Calculated properties

| formula | space group | case | functional | remark | result | measured |
|---|---|---|---|---|---|---|
| Cd6STe5 | P-4m2 | - | PET-MAD-S 1.6 (machine-learned potential) | - | atomic volume 33 Å³/atom | - |
| Ni<sub>12</sub>AsP<sub>2</sub> | Pm, No. 6 | - | DFT (PBE) | - | maximum local spin moment 0.000 μ_B | - |
| CdInAlO<sub>4</sub> | R3m, No. 160 | - | PBE0 | - | computed minimum direct energy gap 3.217 eV | - |
| BiTaO<sub>4</sub> (bismuth orthotantalate) | I4<sub>1</sub>/a, No. 88 | - | WC | doubtful: it includes the strain energy of another functional's geometry | E<sub>f</sub> -2.3 eV atom⁻¹ | - |
| Ba<sub>3</sub>ZrTi<sub>2</sub>O<sub>9</sub> | P4/mmm, No. 123 | - | rigid-ion Morse (force field) | - | atomic volume 14 Å³/atom | - |
| Na<sub>2</sub>In<sub>3</sub>Sn<sub>2</sub>Pb | Pmmm, No. 47 | - | DFT (PBEsol) | doubtful: the cell isn't fully relaxed | atomic volume 26 Å³/atom | - |
| epsilon-indium(II) selenide | - | - | PET-OMAD-S+D3(BJ) (machine-learned potential) | - | lowest q = 0 optical phonon frequency ν<sub>opt</sub> (minus sign if imaginary) 23.81 cm^-1 | - |
| CoAgCu<sub>2</sub>Al<sub>6</sub> | P3m1, No. 156 | ε_[0001] = +1.6%, uniaxial | DFT (PBEsol) | - | unit cell dimension a 4.126 Å; c lattice constant 10.18 Å; crystal density 5.043 g cm⁻³; mean nearest-neighbor separation 2.442 Å; minimum first-shell coordination distance d<sub>min</sub> of Cu 2.437 Å; maximum first-shell bond length around copper 2.887 Å | - |
| 4H-carborundum | - | (0001) in-plane biaxial strain of +3% | DFT (PBEsol) | - | computed band gap 1.9 eV | unstrained SiC (4H polytype, P63mc): band gap = 3.26 eV |
| GeTe (germanium(II) telluride) | - | free-standing 2D crystal | PET-OMAD-S (machine-learned potential) | - | mean 2D Young's modulus 37.14 N/m | - |
| Hf3Zr3CN5 | P2/m | - | DFT (PBE) | - | average DOS within approximately ±0.4 eV of the Fermi level 0.294 states/eV per atom | - |
| CsYHf<sub>2</sub>O<sub>6</sub> | P4/mmm, No. 123 | - | DFT (PBE) | - | effective mass of electrons 0.52 m_0 | - |